When a nanosheet of SbSe2 in No. 12 (1 layer) is calculated with HSE12, the computed E_g (direct) is 2.586 eV.
We ran GGA-PBEsol on ZnCa2NAs in No. 11 and found that its computed E_g (direct) is 0.901 eV.
When Ag3KTe2 in No. 12 is calculated with HSE, the computed E_g (direct) is 1.038 eV.
When a nanosheet of β-arsenic tritelluride (2 layers) is calculated with HSE06+D3, the computed E_g (direct) is 0.850 eV and the hole effective mass (harmonic mean over directions) is 0.260 m0. In experiments on bulk As2Te3 (C2/m), the band gap is 1.0 eV (298 K).
When AlGaNP(110) surface in No. 26 (12.1 Å film) is calculated with HSE, the computed E_g (direct) is 2.050 eV.
We ran HISS on ZnCd3S3Se(010) surface in No. 8 (10.2 Å film) and found that its computed E_g (direct) is 3.130 eV.
When Hg2NaRbBr6(11-20) surface in No. 148 (3.6 Å film) is calculated with HSE12s+SOC (remark: doubtful: the cells may differ in a second way, such as a distortion that only some of them made, so their differences needn't come from the stated change), the computed E_g (direct) is 4.179 eV.
When GaAl3PSb3 in R3m is calculated with HSE (remark: doubtful), the computed E_g (direct) is 0.203 eV.
When a nanosheet of BiCuSeTe in No. 166 (2 layers) is calculated with rev-vdW-DF2, the computed E_g (direct) is 0.298 eV.
We ran PBEsol+D3 on AuNaC2(110) surface in No. 123 (5.3 Å film) and found that its computed E_g (direct) is 2.381 eV.
When SnPb4Se4Te in No. 8 is calculated with r²SCAN, the computed E_g (direct) is 0.533 eV. In experiments on SnPb4Se4Te (alloy, Fm-3m), the band gap is 0.14 eV (300 K, handbook value).
We ran HSE03 on BiPbK in No. 186 and found that its computed E_g (direct) is 0.529 eV.
When the (001) surface of ScSeS in C2/m (15.1 Å film) is calculated with HSEsol, the computed E_g (direct) is 1.989 eV.
We ran HSE06+D3(BJ) on a sheet of In8Te2Se3S3 in Cm (1 layer) and found that its computed E_g (direct) is 1.976 eV and its hole effective mass (harmonic mean over directions) is 0.268 m0.
We ran optPBE-vdW on the (100) surface plane of strontium zinc oxide (SrZnO2) in No. 33 (9.4 Å film) and found that its computed E_g (direct) is 1.706 eV. Measurements on SrZnO2 (Pnma) find a band gap of 3.95 eV (nanostructure, optical absorption edge).
When Sr4Sb2O(100) surface in No. 107 (4.9 Å film) is calculated with HSE, the computed E_g (direct) is 1.183 eV.
When the (11-20) surface of Sr2P in R-3m (8.9 Å film) is calculated with HISS (remark: doubtful: the gap is so narrow that the bands may be crossed or inverted), the computed E_g (direct) is 0.400 eV.
We ran HSE on AuKS3 in No. 15 and found that its computed E_g (direct) is 3.020 eV.
We ran HSEsol on indium arsenate (InAsO4) in No. 141 and found that its computed E_g (direct) is 3.700 eV.
We ran HSEsol+SOC on a nanosheet of ThCaBr6 in No. 51 (2 layers) (remark: doubtful: the cell may not be fully relaxed) and found that its computed E_g (direct) is 3.147 eV.
We ran GGA-PBEsol on Cd2SSe(110) surface in No. 122 (6.3 Å film) and found that its computed E_g (direct) is 1.606 eV.
We ran HSEsol on Ru3Ti2Sb2(11-20) surface in No. 160 (4.4 Å film) and found that its computed E_g (direct) is 0.671 eV.
We ran HSE06+D3 on a sheet of NbS3-I in P-1 (2 layers) and found that its computed E_g (direct) is 1.521 eV. Measurements on bulk NbS3 (type II, P21/m) find a band gap of 0.38 eV (Peierls gap 2Δ of the charge-density-wave state).
When Nb2SnBaO8(100) surface in No. 12 (4.5 Å film) is calculated with HSE03, the computed E_g (direct) is 3.059 eV.